Simulation summary

compound; space group; case; functional; result; expt.
ordered CoSeI0.5Cl0.5; Pmm2; -; r2SCAN+rVV10; formation energy per atom -0.4 eV atom⁻¹; -
Cs2PoBr6; P-3m1; -; r2SCAN+rVV10; V/N 36 A^3/atom; Cs2PoBr6 (Fm-3m): volume = 36.87 Å³/atom (diffraction)
double perovskite K2NaGaF6; -; -; r2SCAN+rVV10; magnetic moment per atom 0.0 μB per atom; -
SmMo2Si2C; P4/mmm; -; PBEsol, Reuss's bound at 300 K; PBEsol Reuss bulk modulus K_R at 300 K 179 GPa; -
TiMoC2; P63/mmc; -; PBEsol, fully quasi-harmonic; average linear CTE at 300 K from full quasi-harmonic PBEsol calculations 4.8 ppm/K; -
BaB2C5; Pm; -; DFT-r2SCAN; formation energy per atom -0.3 eV atom⁻¹; -
Ca3SnS4; R3m; -; r2SCAN+rVV10; electron effective mass m* 0.27 m_e; -
AuSnAs; Cc; -; optB86b-vdW; magnetic moment per atom 0.0 μB per atom; -
Cs2AgGeBr4Cl2; I4/mmm; no spin; r2SCAN+rVV10; formation energy per atom -1.3 eV atom⁻¹; -
Tl3SrCl5; Cm; -; PET-MAD, harmonic (on a structure that the potential relaxed and DFT didn't); "lowest zone-center optical phonon frequency (MLIP, imaginary shown as negative) 21 cm⁻¹; highest Γ-point phonon frequency without LO-TO splitting (machine-learning potential) 184 cm⁻¹; phonon ω_min over cell-doubling q (ML potential, < 0 if imaginary) -5 cm⁻¹; maximum phonon frequency (machine-learning potential) 197 cm⁻¹"; -
Au2BiP2; C2/m; -; r2SCAN+rVV10; magnetic moment per atom 0.0 μB per atom; -
VNiSb; P63/mmc; -; DFT-r2SCAN; "largest atomic magnetic moment 2.14 μ_B; saturation magnetisation μ_0M_s 0.00 T; magnitude of the spin polarisation P at the Fermi energy 0.0 %; magnetic energy difference ΔE = E_other − E_FM (lowest-energy other order) -161 meV per magnetic atom"; -
BaTiPoO6; P312; -; DFT-HSE06; magnetic moment per atom 0.0 μB per atom; -
Li2InSn2; I4/mmm; -; DFT-r2SCAN; "energy width of the hyperbolic regime 0.00 eV; C* (CIE L*C*h) 4; CIELAB lightness 95; a* (+ red, − green) 0.00; CIELAB yellow-blue coordinate b* 4; lowest plasma energy ħω_p over all polarisations 5.89 eV"; -
Ti3WC4; P4/mmm; -; DFT-r2SCAN; "crystallographic density D_x 7.68 g/cm3; crystal binding energy relative to isolated atoms 7.30 eV atom⁻¹; electronic DOS g(E_F) 0.324 per eV per atom"; -
BaMo3As3; P63/m; -; r2SCAN+rVV10; V/N 22 A^3/atom; -
CoAlV2O8; Cm; no spin; DFT-r2SCAN; "crystallographic density D_x 4.12 g/cm3; crystal binding energy relative to isolated atoms 5.76 eV atom⁻¹"; -
CaIrSi3; I4mm; -; DFT-r2SCAN; formation energy per atom -0.7 eV atom⁻¹; -
BeV2O6; C222; -; at 0 K, PBE; "max. clamped EO coefficient r_ij 3.26 pm/V; highest clamped EO figure of merit n³r 28.0 pm/V; maximum clamped EO figure of merit n³r/ε_r (ε_r in the field direction) 1.09 pm/V"; -
AgCO2; P21/c; -; r2SCAN+rVV10; magnetic moment per atom 0.0 μB per atom; -
Cs2CaGeF6; Fm-3m; -; DFT-HSE06; ε(0) 21; -
BaHf2SnO6; R3m; -; an independent-particle absorption spectrum (r2SCAN, shifted to HSE06's gap); "double refraction for 589 nm light 0.053; RI at 589 nm 2.21; calculated blueshift of the optical absorption onset from the electronic band gap 0.20 eV"; -
CsThAu4; P6/mmm; -; phonons alone in PBEsol, at 300 K, with spin-orbit coupling; "phonon contribution to the electrical resistivity at 300 K, including spin-orbit effects 22.51 μΩ·cm; electron MFP at 300 K, SOC included 7.7 nm"; -
rock-salt YN; -; -; DFT-r2SCAN; formation energy per atom -2.0 eV atom⁻¹; formation enthalpy = -71.5 kcal/mol (fcc, 298 K)